formula & space group & system & method & remark & result & lab value \\
\hline
Ta3Nb3C2B4 & P-3m1 & - & DFT (PBEsol) & - & average DOS within approximately ±0.4 eV of the Fermi level 0.317 states/eV per atom & - \\
MnGa4 & Im-3m & +3.6% biaxial strain in the (001) plane & DFT (PBEsol) & - & average DOS within approximately ±0.4 eV of the Fermi level 0.375 states/eV per atom; maximum site-projected spin moment 1.204 μ_B; average in-plane stress (tensile positive) 6.392 GPa & MnGa4 (Im-3m): ordered moment = 0.8 μB (for Mn, at 1.5 K, by neutron powder diffraction, on a polycrystal) \\
FeTaO$_{2}$Se$_{2}$ & P2/m & +1.5% uniaxial strain along [001], other dimensions held & DFT (PBEsol) & - & average DOS within approximately ±0.4 eV of the Fermi level 0.521 states/eV per atom; maximum site-projected spin moment 3.102 μ_B; energy relative to the unstrained structure 1.633 meV atom⁻¹; stress along the uniaxial loading direction (positive for tension) 2.358 GPa & - \\
ordered Si$_{1.5}$Ge$_{0.5}$C & P3m1 & at 3 GPa & rev-vdW-DF2 & - & average DOS within approximately ±0.4 eV of the Fermi level 0.215 states/eV per atom & - \\
ErCsSe4 & #125 & uniaxial [001] strain of -0.8% & DFT (PBEsol) & not the ground state & average DOS within approximately ±0.4 eV of the Fermi level 0.899 states/eV per atom; near-E$_{F}$ spin polarization -78.79 %; maximum site-projected spin moment 2.644 μ_B; energy relative to the unstrained structure 0.248 meV atom⁻¹; stress along the uniaxial loading direction (positive for tension) -0.450 GPa & - \\
V$_{5}$B$_{2}$Si T2 phase & - & -1.6% biaxial strain in the (100) plane & r2SCAN meta-GGA & - & average DOS within approximately ±0.4 eV of the Fermi level 0.424 states/eV per atom; energy relative to the unstrained structure 10.21 meV atom⁻¹; average in-plane stress (tensile positive) -9.356 GPa & - \\
NbReS$_{2}$Te$_{2}$ & Pmn2$_{1}$ & -1.2% biaxial strain in the (001) plane & DFT-LDA & - & average DOS within approximately ±0.4 eV of the Fermi level 0.373 states/eV per atom; energy relative to the unstrained structure 3.320 meV atom⁻¹; average in-plane stress (tensile positive) -2.288 GPa & - \\
AuCuSn$_{2}$ & R$\bar{3}$ & +2% biaxial strain in the (0001) plane, other dimensions held & PW91 & - & average DOS within approximately ±0.4 eV of the Fermi level 0.370 states/eV per atom; energy relative to the unstrained structure 7.958 meV atom⁻¹; average in-plane stress (tensile positive) 2.721 GPa & - \\
ordered Sn$_{0.5}$Ge$_{0.25}$Si$_{0.25}$Te$_{2}$ & Pmmm & - & r2SCAN meta-GGA & - & average DOS within approximately ±0.4 eV of the Fermi level 0.678 states/eV per atom & - \\
ZnMn2Se4 & Fd-3m & -1.5% biaxial strain in the (001) plane & DFT (PBE) & - & average DOS within approximately ±0.4 eV of the Fermi level 0.442 states/eV per atom; near-E$_{F}$ spin polarization 47.34 %; maximum site-projected spin moment 3.968 μ_B & - \\
WMo$_{2}$VS$_{8}$ & Imm2 & - & GFN1-xTB (tight binding) & doubtful: it relaxed to a cell whose proportions differ from the given one's by over 8% & average DOS within approximately ±0.4 eV of the Fermi level 0.405 states/eV per atom; VRH shear modulus G 22.37 GPa; Young's modulus (Voigt–Reuss–Hill average) 58.39 GPa; ν$_{VRH}$ 0.305 & - \\
ordered WSe$_{0.25}$Te$_{1.75}$ & Pm & - & r2SCAN+D3(BJ) & - & average DOS within approximately ±0.4 eV of the Fermi level 0.218 states/eV per atom & - \\